Calculated properties

| Compound | Space group | Case | experiment | Functional | Result |
|---|---|---|---|---|---|
| cubic CuLiH3 | Pm-3m | - | - | anisotropic Eliashberg theory in PBEsol | superconducting critical temperature Tc (anisotropic Migdal–Eliashberg) 20.6 K |
| orthorhombic SiAsCl | Pnnm | - | - | r2SCAN+D4 | theoretical band gap Eg 2.59 eV |
| monoclinic LaKSiS4 | P21 | - | - | r2SCAN, of the electrons alone, at long wavelengths | index of refraction (n) 2.064; birefringence δ 0.260 |
| HoZrO3 | Pnma | element: O | - | r2SCAN, harmonic | r2SCAN-calculated lowest optical vibrational frequency at Γ (minus sign for imaginary modes) -231 cm^-1; ω_max(Γ) (r2SCAN, no LO-TO splitting) 575 cm^-1; ω_min at cell-doubling q-points (r2SCAN, negative if imaginary) -212 cm^-1; phonon ω_min (r2SCAN, negative if imaginary, else 0) -231 cm^-1; ω_max (r2SCAN) 580 cm^-1 |
| Ra2IrH4 | I4/mmm | - | - | r2SCAN meta-GGA | average volume per atom 19.6 Å³ per atom |
| cotunnite-type thorium dioxide | - | - | ThO2 (fluorite (cubic), Fm-3m): band gap 5.4 eV (single crystal, spectroscopic ellipsometry) | HSE06 hybrid DFT | theoretical band gap Eg 5.04 eV |
| rhombohedral Ga6Ti2SiC | R-3m | - | - | GGA-PBEsol | theoretical density 5.90 g/cc; electronic DOS g(EF) 0.36 per eV per atom |
| Mg3ZrN3F | Pm-3m | - | - | r2SCAN meta-GGA | bulk elastic modulus 178 GPa |
| LiScZrRu | F-43m | - | - | GGA-PBE | E_form -0.33 eV/atom |
| orthorhombic potassium metatitanate | Pna21 | - | - | r2SCAN+rVV10 | static dielectric constant κ 6.5 |
| rhombohedral CrNi2SbO6 | R3 | - | - | r2SCAN+U | theoretical density 6.16 g/cc; decomposition energy ΔEd (compound minus competing phases) 6 meV/atom |
| orthorhombic TlAuRa2 | Pmma | - | - | GGA-PBEsol | average volume per atom 37.6 Å³ per atom |
| tetragonal HgMg2 | P4/nmm | - | - | r2SCAN meta-GGA | flat-surface absorptance averaged over the solar spectrum 20 %; LSPR quality factor −ε′/ε″ (λ = 800 nm) 0.58; reflectance (800 nm) 71 %; visible light transmission (VLT) at 10 nm film thickness 21 %; difference in reflectivity between polarization directions at a wavelength of 800 nm 2 points; middle principal plasma frequency normalised by the highest 1 |
| LiBeB2N3 | Cmcm | - | - | the Bethe-Salpeter equation (on r2SCAN's bands) | BSE binding energy of the lowest singlet exciton 0.700 eV; splitting between the lowest singlet and the lowest bright exciton 0.000 meV; offset above S1 of the lowest singlet exciton that is not optically dark 0.000 meV; total oscillator strength f_tot of the first bright exciton 4.75 per nm³; oscillator strength of the first bright exciton along its strongest polarization direction 14.2 per nm³; exciton singlet–triplet splitting 119.5 meV |
| orthorhombic In2AuSr | Cmcm | - | - | phonons alone in r2SCAN, at 300 K | r2SCAN electron mean free path at 300 K 11.3 nm |
| tetragonal barium gallate | I-4 | - | - | GGA-PBEsol | largest e33 over all crystal orientations 0.55 C/m²; largest d33 over all crystal orientations 11.2 pC/N; g33,max 119.2 mV m/N; maximum shear piezoelectric coefficient 31.2 pC/N; hydrostatic piezoelectric coefficient dh 0.0 pC/N; maximum electromechanical coupling coefficient k_t² 3.7 % |
| HgCdGeTe4 | I-4 | - | - | DD-r2SCANH with spin-orbit coupling | theoretical band gap Eg 0.91 eV |
| trigonal Ba3SbF4 | P-3m1 | - | - | r2SCAN+rVV10 | magnetic moment per atom 0.00 Bohr magnetons per atom |
| tetragonal Sn4PdLi | I4/mcm | - | - | r2SCAN, from the optical spectrum | ωp,intra 5.31 eV |
| Na2Al2Sb2O7 | P-3m1 | - | - | HSE06 hybrid DFT | magnetic moment per atom 0.00 Bohr magnetons per atom |
| KSbTe2 | R-3m | - | - | r2SCAN+rVV10 | theoretical density 4.91 g/cc; decomposition energy ΔEd (compound minus competing phases) -15 meV/atom; energy of cohesion 2.78 eV/atom |
| orthorhombic Li2CsBrCl2 | Immm | - | - | the Bethe-Salpeter equation (on r2SCAN's bands) | BSE binding energy of the lowest singlet exciton 0.950 eV; splitting between the lowest singlet and the lowest bright exciton 0.000 meV; offset above S1 of the lowest singlet exciton that is not optically dark 0.000 meV; total oscillator strength f_tot of the first bright exciton 1.43 per nm³; oscillator strength of the first bright exciton along its strongest polarization direction 4.3 per nm³; exciton singlet–triplet splitting 179.5 meV |
| TiSnO3 | R-3 | - | - | HSE06 hybrid DFT | theoretical Eg (direct) 2.99 eV; theoretical density 4.17 g/cc; decomposition energy ΔEd (compound minus competing phases) 7 meV/atom |
| rhombohedral Na3As7 | R3m | - | - | r2SCAN+rVV10 | E_form -0.28 eV/atom |
| rhombohedral MgLiCl3 | R-3 | - | - | r2SCAN+rVV10 | E_form -2.18 eV/atom |
| BaAl3Sn | I4mm | wavelength: 633, thickness: 10 | - | PBEsol, from the optical spectrum | ωp,intra 4.34 eV |
| rhombohedral Bi2Hg2Ba | R-3m | - | - | r2SCAN+rVV10 | E_form -0.48 eV/atom |
| monoclinic TaTiSe4 | P2/m | - | - | optB86b-vdW | theoretical density 6.93 g/cc; decomposition energy ΔEd (compound minus competing phases) 2 meV/atom; electronic DOS g(EF) 0.43 per eV per atom |
| KInCl2 | Cmcm | - | - | r2SCAN meta-GGA | ε∞ (r2SCAN) 4.09 |
| Ca2CdWO6 | P21/c | - | - | r2SCAN meta-GGA | E_form -2.64 eV/atom |
| ScIn2Cl4F | P4/mmm | - | - | r2SCAN+rVV10 | average volume per atom 26.9 Å³ per atom |
| monoclinic BiYPbSe4 | P2/m | - | - | r2SCAN meta-GGA | average volume per atom 30.6 Å³ per atom |